1. orthorhombic BaTiO$_3$: GW (G0W0 from PBE) computed band gap 4.05 eV [observed: BaTiO3 (tetragonal, P4mm): band gap 3.3 eV]
2. Se4 Ta1 Tl3 in I$\bar{4}$3m: r2SCANh computed band gap 2.85 eV
3. Pb2 Se1 Te1 in P4mm, uniaxially strained by +1% along [001], zero transverse strain: HSE06@PBE computed band gap 0.80 eV [observed: unstrained PbSe0.5Te0.5 (alloy, Fm-3m): band gap 0.3 eV (300 K, optical gap)]
4. O2 Sc2 Se1 in I4/mmm: PBE computed band gap 1.16 eV